First-principles data

Experiment gives Hf (P63/mmc) a bulk modulus of 109 GPa (300 K). Calculations on Hf [Fm-3m] with DFT (LDA) yield a bulk modulus B_0 of 118 GPa.
With DFT-PBE, we obtain for Al2SbAs [P3m1] an E_form of -0.29 eV/atom.
With r2SCAN+D3(BJ), we obtain for TlGaS₂ [P3m1, No. 156] an average volume per atom of 24.1 A^3/atom.
With r2SCAN+D3(BJ), we obtain for 3C-SiC a relative energy E_rel vs. the P63mc (form 1) polymorph of 0.00 meV atom⁻¹.
Calculations on 3R-MoSe₂ (+0.75% biaxial strain in the (0001) plane) with PBE+D3(BJ) yield an average volume per atom of 19.9 A^3/atom.
With DFT (LDA), we obtain for Fe₂PtPd₃Ni₆ [Pmm2, No. 25] a density of states within about 0.4 eV of the Fermi energy of 1.146 states/eV per atom, a spin polarization ratio near the Fermi energy of -54.68 % and a largest local magnetic moment (spin contribution) of 3.029 Bohr magnetons.
With GW (G₀W₀@PBE), we obtain for SnTiS₄ [P3̄m1, No. 164] a calculated bandgap energy of 1.15 eV.
Calculations on tetragonal Ruddlesden-Popper Sr3Hf2O7 [I4/mmm] (+0.8% biaxial strain in the (001) plane) with DFT-PBE yield a calculated smallest direct gap of 3.773 eV.
With DFT (LDA), we obtain for ScAl₂B₃N₆ [Amm2, No. 38] (remark: doubtful) a hole eff. mass (directional harmonic avg.) of 0.928 m₀.
In the lab, EuO (Fm-3m) shows an optical gap of 1.11 eV (298 K, optical absorption). Calculations on EuO [R3m, No. 160] with DFT-r2SCAN (remark: not the ground state) yield a calculated bandgap energy of 0.33 eV.
Calculations on In₃Ga₂AlSb₆ [C2, No. 5] with PET-OMat-S (machine-learned potential) yield a bulk modulus B_0 of 40 GPa.
Calculations on FeNi₂TeO₆ [R3, No. 146] (-1% biaxial strain in the (0001) plane) with DFT-PBE (remark: not the ground state) yield an average volume per atom of 10.9 A^3/atom.
Calculations on In₂Ga₂AlSb₅ [Imm2, No. 44] with DFT-PBE yield a wavenumber of the lowest-lying optical phonon at the Brillouin zone centre (negative if imaginary) of 36.50 1/cm.
With MACE-MPA-0 (machine-learned potential), we obtain for VW₃Ge₄Si₄ [Imm2, No. 44] (remark: without LO-TO splitting) an ω_max(Γ) of 309 1/cm.
Calculations on Ge₂Si₃ [Imm2, No. 44] (-0.5% uniaxial strain along [001]) with DFT-r2SCAN yield a d_max from Si to its first coordination shell of 2.398 Å and a mean lateral strain ε_lat of 0.128 %.
When CaTl (Pm-3m) is measured, a = 3.855 Å (CsCl type). Calculations on B2 CaTl with DFT-PBEsol yield a density ρ of 7.295 g/cm3, an average distance from each atom to its closest neighbor of 3.306 Å, a unit-cell edge length a of 3.818 Å and an average distance from the Ca site to its 8 nearest neighbors of 3.306 Å.
As measured, Mg (P63/mmc) has a longitudinal speed of sound of 5.823 km/s (293 K) and a transverse speed of sound of 3170 m/s. As measured, Mg (phase not stated) has a Debye temperature of 320 K (calorimetric, non-cubic crystal, approximate average value, specific heat). Calculations on Mg [Fm3̄m, No. 225] with PET-OMAD-S (machine-learned potential) yield a longitudinal wave speed c_L in a polycrystal of 5.928 km s⁻¹, a S-wave velocity of the polycrystalline material of 3.047 km s⁻¹ and an elastic-constant Debye temperature T_D of 359.7 K.
With DFT-PBE, we obtain for Sr₂ZrSnO₆ [I4/m, No. 87] an average volume per atom of 14.2 A^3/atom.
With MACE-MPA-0 (machine-learned potential), we obtain for KMgBiH₆ [P3m1, No. 156] an E_form of 0.10 eV/atom.
Calculations on CuNbO₃ [R3̄c, No. 167] with DFT-PBEsol (remark: doubtful: it includes the strain energy of another functional's geometry) yield an E_form of -1.94 eV/atom.
With DFT-PBE, we obtain for tetragonal PdO [P42/mmc] a modulus of rigidity (Hill average) of 35.17 GPa, an aggregate Young's modulus Y (VRH) of 98.23 GPa, an elastic constant C11 of 208.0 GPa, an elastic constant C12 of 91.55 GPa, an elastic constant C13 of 145.3 GPa and an elastic constant C33 of 316.7 GPa.
With DFT-r2SCAN, we obtain for Ti₅Al₂C₃ MAX phase (+3% biaxial strain in the (0001) plane, other dimensions held) an average distance from each atom to its closest neighbor of 2.296 Å, a d_min(Ti–first shell) of 2.106 Å and a d_max from Ti to its first coordination shell of 2.237 Å.
Calculations on PdAu₃Ag [P3m1, No. 156] with DFT-r2SCAN yield an average volume per atom of 19.2 A^3/atom.
With DFT-PBE, we obtain for Mo₃B [Cmcm, No. 63] a bulk modulus B_0 of 272 GPa.
With DFT-PBEsol, we obtain for GeSi₂N₄ [P2₁/m, No. 11] (-2.4% biaxial strain in the (001) plane) (remark: doubtful) a strain energy E_s of 17.97 meV atom⁻¹.
With DFT-PBEsol, we obtain for Cd₂SeTe [Cm, No. 8] (+1% biaxial strain in the (001) plane) a hole eff. mass (directional harmonic avg.) of 0.128 m₀, a strain energy E_s of 1.232 meV atom⁻¹ and a direction-averaged in-plane stress σ_ip (positive for tension) of 0.754 GPa.
Experiment gives unstrained Ta2O5 (Pmmm) a volume of 12.73 Å³/atom (diffraction). Calculations on Ta₂O₅ [Cmmm, No. 65] (+0.75% uniaxial strain along [010]) with SevenNet-0 (machine-learned potential) yield an average volume per atom of 14.2 A^3/atom.
With PBE0@PBE, we obtain for SnGeSi₁₀ [Cm, No. 8] a calculated smallest direct gap of 1.677 eV.
Calculations on SnWTe₈ [P422, No. 89] with DFT-r2SCAN (remark: doubtful: it includes the strain energy of another functional's geometry) yield an E_form of 0.08 eV/atom.
Calculations on CdHgPBr [Pmm2, No. 25] (at 2 GPa) with PBE+SOC yield a calculated smallest direct gap of 1.179 eV.
Calculations on Ca3WO6 [R-3] with HSE03 yield a calculated smallest direct gap of 4.413 eV.
With HSEsol, we obtain for NaOH [R3m, No. 160] (+1.5% shear strain between [0001] and [11-20]) a calculated bandgap energy of 5.15 eV.